| compound | space group | system | experiment | theory | remark | result |
|---|---|---|---|---|---|---|
| Zr3NbAl2C2 | No. 156 | +1% biaxial strain in the (0001) plane | - | LDA | - | near-Fermi-level density of states (DOS, window half-width ≈ 0.2 eV) 0.389 states/eV per atom |
| Na4MgSi2Se6 | No. 5 | -3% uniaxial strain along [100] | unstrained Na4MgSi2Se6 (monoclinic, C2): density = 3.506 g/cm³ (from X-ray cell) | HSE06 | - | a 7.429 angstrom; lattice parameter b 11.93 angstrom; length of lattice vector c 7.114 angstrom; density 3.546 g cm⁻³; nearest-neighbor distance averaged over all atoms 2.516 angstrom; shortest Si–neighbor distance in the first coordination shell 2.264 angstrom |
| Ta4VW | No. 12 | +2.25% shear strain between [010] and [001] | - | r²SCAN | - | calculated E_gap 0.00 eV |
| Zr2SOH2Br2 | Pm | +3.6% shear strain between [100] and [010] | - | DD-r2SCANH | - | calculated E_gap 3.63 eV |
| Cs2Mg2Zn6As3P3 | C2 | C2 order with 73% unlike pairs | - | HSE06 | - | calculated E_gap 1.18 eV |
| CS2 | Pnma | - | CS2 (Cmce): highest zone-centre phonon = 1530 cm⁻¹ (ATR infrared) | HSE06+D3 | without LO-TO splitting | ω_max(Γ) 1574 cm^-1 |
| YbMn2Ge2 | No. 139 | - | volume = 17.89 Å³/atom (diffraction) | MACE-MPA-0 (machine-learned potential) | not the ground state | atomic volume 16.9 Å3/atom |
| GaAlBi2 | Pmm2 | -1.5% biaxial strain in the (001) plane | - | PET-OMat-S (machine-learned potential) | - | atomic volume 33.2 Å3/atom |
| Zr2Te | No. 63 | - | - | HSEsol+SOC | - | near-Fermi-level density of states (DOS, window half-width ≈ 0.2 eV) 0.419 states/eV per atom |
| FePt6Cu | No. 123 | - | FePt6Cu (alloy, Pm-3m): saturation moment per atom = 0.5125 μB (5 K, SQUID magnetization at 5 T) | HSE06 | - | net magnetic moment μ 0.69 μB per atom |
| Zr2ScRu3 | No. 71 | - | - | r²SCAN | - | near-Fermi-level density of states (DOS, window half-width ≈ 0.2 eV) 0.625 states/eV per atom |
| HgInPTe | No. 160 | - | - | r²SCAN | - | elastic stiffness coefficient c33 102.2 GPa; elastic stiffness coefficient c44 16.46 GPa; Hill-averaged Poisson ratio 0.324; polycrystalline longitudinal sound velocity 3.492 km/s; aggregate shear-wave velocity V_S 1.783 km/s; elastic Debye temperature θ_D 191.1 K |
| TiCo5Al4 | No. 123 | +3% uniaxial strain along [110] | - | PBEsol | - | near-Fermi-level density of states (DOS, window half-width ≈ 0.2 eV) 0.503 states/eV per atom; spin polarization near the Fermi level 7.89 %; highest spin moment of any atom 0.298 μB; energy relative to the unstrained structure 9.030 meV per atom; uniaxial normal stress (compression negative) 8.706 GPa |
| Nb4Pd3PtSi8 | No. 121 | - | - | PET-OMat-S (machine-learned potential) | - | bulk modulus 156 GPa |
| TaCoSi | No. 129 | - | - | r²SCAN | - | reflectance at 589 nm 47.34 %; RI at 589 nm 3.699; 589 nm extinction coefficient 2.453; RI at 193 nm 1.277; 193 nm extinction coefficient 2.663 |
| Ti3SbTe6 | No. 148 | - | - | vdW-DF-cx | - | near-Fermi-level density of states (DOS, window half-width ≈ 0.2 eV) 0.807 states/eV per atom |
| PdIrNi2Ge2 | P-6m2 | - | - | PET-OMat-S (machine-learned potential) | - | E_form -0.19 eV per atom |
| IrPt5Cu4 | No. 123 | - | - | LDA | doubtful: it includes the strain energy of another functional's geometry | E_form -0.06 eV per atom |
| In4AlN3As2 | Cm | -1% uniaxial strain along [010] | - | HSE06 | - | calculated E_gap 0.00 eV |
| Fe7Pt | No. 47 | on the lattice of Fe7Ni | - | r²SCAN | - | polycrystalline longitudinal sound velocity 5.954 km/s; aggregate shear-wave velocity V_S 2.952 km/s; elastic Debye temperature θ_D 435.3 K |
| B2Al5P7 | No. 160 | - | - | HSE06 | - | E_form -0.42 eV per atom |
| AgAl | No. 198 | - | AgAl (R-3m): volume = 17.18 Å³/atom (diffraction) | MS2 | - | atomic volume 16.4 Å3/atom |
| Sc2CoAs | Amm2 | +1.2% biaxial strain in the (010) plane | - | HSE06 | - | atomic volume 17.5 Å3/atom |
| molybdenum mononitride | No. 194 | +3% shear strain between [0001] and [11-20] | - | HSE06 | - | near-Fermi-level density of states (DOS, window half-width ≈ 0.2 eV) 0.277 states/eV per atom; energy relative to the unstrained structure 7.495 meV per atom; shearing stress 8.066 GPa |
| SiO2 | P6322 | -1.6% uniaxial strain along [11-20] | - | TASK | - | median photon energy of the optical transitions 17.25 eV |
| Rh3PtAl4 | No. 47 | - | - | SevenNet-0 (machine-learned potential) | doubtful: it relaxed to a cell whose proportions differ from the given one's by over 8%; without LO-TO splitting | ω_max(Γ) 318 cm^-1 |
| Ca3Cd2As4 | No. 12 | - | - | LDA | - | E_form -0.88 eV per atom |
| MgAu2Ga | No. 225 | - | - | r2SCAN+SOC | - | near-Fermi-level density of states (DOS, window half-width ≈ 0.2 eV) 0.268 states/eV per atom |
| C32H22CuN8O4S4 | No. 1 | at 4 GPa | C32H22CuN8O4S4 (P1) at ambient pressure: volume = 11.68 Å³/atom (293 K, diffraction) | rVV10 | - | atomic volume 9.5 Å3/atom |
| carbon dioxide | No. 60 | - | - | HSE06+D3 | doubtful: two programs disagree under rVV10 | a 4.879 angstrom; lattice parameter b 6.440 angstrom |
| orthorhombic KCNS | - | - | volume = 20.93 Å³/atom (diffraction) | LDA | - | atomic volume 18.6 Å3/atom |
| MoRuCo | No. 194 | - | - | r2SCAN-L | doubtful: the average over energy may be far from the value at the Fermi level itself, and can even change the other way | near-Fermi-level density of states (DOS, window half-width ≈ 0.2 eV) 0.690 states/eV per atom |